Simulation summary

1. TiWZn6 [P4/mmm, tetragonal], (001) biaxial strain, ε_∥ = +3%, ε_⊥ = 0: LDA mean distance to the nearest neighbour 2.718 Å, shortest distance from Zn to its first shell of neighbours 2.716 Å, longest distance from Zn to its first shell of neighbours 2.749 Å
2. LuYO3 [P3m1, trigonal], in the LaYO3 lattice: PBE lowest optical phonon at the zone centre (negative if imaginary) 58.62 cm⁻¹, mean electronic relative permittivity 4.369, long-wavelength refractive index (mean over directions) 2.090, birefringence (extraordinary less ordinary index) -0.022
3. CdZn4S5 [R3m, rhombohedral]: PBEsol mean electron effective mass 0.16 electron masses
4. HfGe2SiO8 [Pm, monoclinic], in the HfTi2SiO8 lattice: PBEsol mean electron effective mass 0.32 electron masses
5. InGaSb2 [P3m1, trigonal], -1% (0001) biaxial strain: SevenNet-0 (machine-learned potential) lowest optical phonon at the zone centre (negative if imaginary) 40.76 cm⁻¹
6. strontium stannate (SrSnO3) [Imma, orthorhombic]: PBEsol formation energy -2.33 eV per atom
7. HfGeW2O10 [Pmm2, orthorhombic], -1% (001) biaxial strain: PBEsol (remark: doubtful) energy relative to the unstrained cell 3.939 meV/atom
8. WMo7N8 [P-6m2, hexagonal], uniaxial strain ∥ [1-100]: -3%, transverse dimensions constant: MACE-MPA-0 (machine-learned potential) energy relative to the unstrained cell 20.71 meV/atom, uniaxial stress, positive in tension -23.12 GPa
9. A-type yttrium(III) oxide [P-3m1, trigonal], strained +4.5% in shear between [11-20] and [0001]: HSE06@PBE computed smallest direct gap 6.295 eV [experimental value: unstrained Y2O3 (Ia-3): band gap = 5.6 eV (approximate value)]
10. Co2PtAl [Pmmm, orthorhombic], +1.6% (100) biaxial strain: EAM (force field) volume 13.4 Å³ per atom
11. Ba2ZrTiO6 [Pmm2, orthorhombic], -1.5% (001) biaxial strain: AM05 computed band gap 2.29 eV [experimental value: unstrained Ba2ZrTiO6 (alloy, Pm-3m): band gap = 3.3 eV (diffuse reflectance)]
12. SrGeS3 [R32, rhombohedral]: PBEsol (remark: doubtful) density of states within about 0.2 eV of the Fermi level 0.070 states/eV per atom